In the lab, SiO2 (amorphous) shows an ionisation energy of 9.4 eV.
Q: What does rev-vdW-DF2 give for a (001)-oriented alpha-cristobalite SiO₂ surface in P4₁2₁2 (5.3 Å film)?
A: The ionization energy is 7.97 eV.

Task: estimate the revPBE result for a (112̄0)-oriented CuPt-ordered GaP₀.₅As₀.₅ surface (7.8 Å film).
Answer: ionization energy 5.12 eV

Q: What does r²SCAN give for a (110)-oriented Si₂CGe surface in I4̄2d (3.5 Å film)?
A: The ionization energy is 5.14 eV.

Q: What does RPBE+D3 give for a (010)-oriented Ga₃PAs₂ surface in Imm2 (17.8 Å film)?
A: The ionization energy is 4.92 eV.

Task: estimate the LDA result for a sheet of MoSeTe in R3m (1 layer) (remark: doubtful).
Answer: ionization energy 5.00 eV

Q: What does PBE+D3(BJ) give for the (010) surface of In2GaP2As in Imm2 (4.2 Å film)?
A: The ionization energy is 5.06 eV.

Task: estimate the HSEsol result for a (112̄0)-oriented rhombohedral GeTe surface (4.2 Å film).
Answer: ionization energy 5.02 eV

In the lab, the (110) surface of InSb (F-43m) shows an ionisation energy of 4.77 eV (single crystal, (110) face, 300 K, p-type, 5e14 cm-3, photoelectric emission).
Q: What does HSE give for the (110) surface of zinc-blende InSb in F-43m (13.8 Å film)?
A: The ionization energy is 4.89 eV.

Q: What does r²SCAN give for a (010) film of LaYO3 (about 8 Å thick (on the ordered crystal's own axes), with Lu for the outermost La)?
A: The ionization energy is 4.76 eV.

Task: estimate the optB88-vdW result for a (101̄0)-oriented InN surface (6.2 Å film).
Answer: ionization energy 5.36 eV

Task: estimate the r²SCAN result for a (101̄0)-oriented Mg₂CdZn₃O₆ surface in P31m (9.9 Å film).
Answer: ionization energy 5.93 eV

Task: estimate the GGA-PBE result for a (010)-oriented VGeO₄ surface in Cmmm (6.4 Å film).
Answer: ionization energy 5.35 eV

Q: What does PBE+D3(BJ) give for a sheet of Sb₂Te₃ in Pnma (1 layer)?
A: The ionization energy is 4.79 eV.

In experiments on GaAs (F-43m), the ionisation energy is 5.47 eV (vacuum-cleaved surface).
Q: What does GGA-PBE give for a (112̄0)-oriented wurtzite GaAs surface in P6₃mc (10.1 Å film)?
A: The ionization energy is 5.12 eV.

Q: What does GGA-PBEsol give for the (110) surface of BN in F-43m (10.2 Å film)?
A: The ionization energy is 6.69 eV.

Q: What does PBE+U give for an O-for-F substitution (1-fold site) in a sheet of VF₄ (12.5% O) (remark: doubtful)?
A: The ionization energy is 9.30 eV.

Q: What does revPBE give for the (100) surface of Ga2AlAsSb2 in Imm2 (8.5 Å film)?
A: The ionization energy is 4.52 eV.

Q: What does rSCAN give for a sheet of CdMnCl₄?
A: The ionization energy is 6.80 eV.

Q: What does PW91 give for a (112̄0)-oriented ordered Sr₀.₅Ca₀.₅S₀.₅Te₀.₅ surface in R3m (4.4 Å film)?
A: The ionization energy is 4.52 eV.

Q: What does RPBE+D3(BJ) give for the (001) surface of CsAgCl2 in Cmcm (11.6 Å film)?
A: The ionization energy is 5.34 eV.

When GeS (orthorhombic layered, Pnma) is measured, the ionisation energy is 5.74 eV (XPS).
Q: What does HSE06@PBE give for a sheet of α-GeS (2 layers)?
A: The ionization energy is 5.43 eV.

Q: What does HSE06@PBE give for a sheet of skippenite (Bi2Se2Te) in R-3m (1 layer)?
A: The ionization energy is 6.20 eV.

Experimentally, the (110) surface of CdTe (F-43m) has an ionisation energy of 5.8 eV ((110) face).
Task: estimate the LAK result for a (110)-oriented CdTe surface (7.0 Å film).
Answer: ionization energy 5.48 eV

Task: estimate the GGA-PBE result for a sheet of AlInGa₁₀Te₁₀Se₂ (remark: doubtful).
Answer: ionization energy 5.25 eV

Task: estimate the LDA result for a sheet of Pt₃Se₄S₂ in R3 (2 layers) (remark: doubtful).
Answer: ionization energy 4.85 eV

Task: estimate the GGA-PBE result for a (110)-oriented ordered Ge₀.₅Si₀.₅C surface in I4̄2d (11.1 Å film, hydrogen-capped).
Answer: ionization energy 4.79 eV

Q: What does revPBE give for the (11-20) surface of InAlPAs in R3m (4.1 Å film)?
A: The ionization energy is 5.50 eV.

Task: estimate the optB88-vdW result for a sheet of BiSbSe₂Te in R3m (3 layers) (remark: doubtful).
Answer: ionization energy 5.71 eV

Task: estimate the GGA-PBEsol result for a sheet of ordered In₀.₅Ga₀.₅S in R3m (2 layers) (remark: doubtful).
Answer: ionization energy 6.35 eV

Q: What does rSCAN give for a (001)-oriented orthorhombic BaI₂ surface (5.4 Å film)?
A: The ionization energy is 7.08 eV.

Task: estimate the GGA-PBEsol result for a (112̄0)-oriented AuInTe₂ surface in R3m (6.8 Å film).
Answer: ionization energy 4.75 eV

Q: What does HSE06@PBE give for a (101)-oriented CdIn₂Se₄ surface in I4̄2m (5.2 Å film)?
A: The ionization energy is 6.75 eV.